Calculated properties

Crystal	Symmetry	System	Method	Remark	Heat of formation [eV atom⁻¹]	lab value
rhombohedral InGaSSe	R3m, no. 160	-	PBEsol+D3(BJ)	doubtful: it includes the strain energy of another functional's geometry	-0.5	-
rhombohedral YOF	R-3m	started as R-3m	PBEsol	-	-4.0	formation enthalpy -1235 kJ/mol (powder, 298 K, oxide melt drop solution calorimetry)
rhombohedral Sn₃Ge₃P₈	R3, no. 146	-	revPBE+D3(BJ)	-	0.2	-
orthorhombic Ba₂GaVO₆	Pmm2, no. 25	-	r2SCAN	doubtful: it includes the strain energy of another functional's geometry	-2.7	-
tetragonal Al₅P₃As₂	I-4m2, no. 119	-	AM05	-	-0.5	-
GdNi2Ga3	Cmcm	-	PBE+U	-	-0.5	-
orthorhombic WRe₂	Fmmm, no. 69	-	PBEsol	-	0.2	-
MgB12C2	R-3m	-	optB86b-vdW	doubtful: it includes the strain energy of another functional's geometry	0.0	-
rhombohedral Hf₆NbC₄N₃	R3m, no. 160	-	r2SCAN	-	-1.4	-
Pb3S2Se	P-3m1	-	WC	-	-0.7	-
orthorhombic InGaPSb	Pmm2, no. 25	-	PBE+D2	doubtful: it includes the strain energy of another functional's geometry	0.0	-
CrVO₄-III	-	-	PBE+U	-	-2.4	-
monoclinic GeSi₃O₈	P2/m, no. 10	-	rSCAN	doubtful: it includes the strain energy of another functional's geometry	-2.6	-
Ta5CrC6	C2/m	-	PBEsol	-	-0.5	-
monoclinic YGaO₃	C2/m, no. 12	-	r2SCAN	-	-2.9	-
tetragonal CuSnO₂	P4mm, no. 99	-	SevenNet-l3i5 (machine-learned potential)	doubtful: it includes the strain energy of another functional's geometry	-0.9	-
orthorhombic Ni₆AlBi	Pmm2, no. 25	-	LDA	-	-0.1	-
trigonal PdNi₆Cu₂Sn₃	P-3m1, no. 164	-	PET-OMat-S (machine-learned potential)	-	-0.2	-
tetragonal SrNbO₃	P4/mbm, no. 127	-	LAK	doubtful: it includes the strain energy of another functional's geometry	-3.0	-
rhombohedral ScGa₃B₄O₁₂	R32, no. 155	-	PBE	-	-2.3	-
tetragonal KLaTi₂O₆	P4/mmm, no. 123	-	r²SCAN+rVV10	doubtful: it includes the strain energy of another functional's geometry	-3.5	-
monoclinic PbSiGe₂	Cm, no. 8	ordered, space group P1, 50% unlike pairs	PBEsol	doubtful: it includes the strain energy of another functional's geometry	0.3	-
tetragonal Cd₄MgSe₅	I-4m2, no. 119	-	PBEsol+D3(BJ)	-	-0.6	-
tetragonal SrZrO₂Se	P4/mmm, no. 123	-	PBEsol	-	-2.6	-
tetragonal GeSnO₂	P4mm, no. 99	-	LDA	-	-1.4	-
orthorhombic Re₂MoO₉	Cmmm, no. 65	-	PBE	-	-1.7	-
B2 FeCo	-	-	LDA	doubtful: it includes the strain energy of another functional's geometry	0.0	-
orthorhombic SnHfO₄	Pnc2, no. 30	-	AM05	-	-2.6	-
Cd4HgTe5	R3m	-	revPBE	-	-0.4	-
monoclinic Au₂PdIn₃Sn₆	Cm, no. 8	-	MACE-MPA-0 (machine-learned potential)	-	-0.1	-
tetragonal Ti₈N₅	P-4m2, no. 115	-	LDA	doubtful: it includes the strain energy of another functional's geometry	-1.8	-
CsNiBO3	P212121	-	PBE+U	-	-2.1	-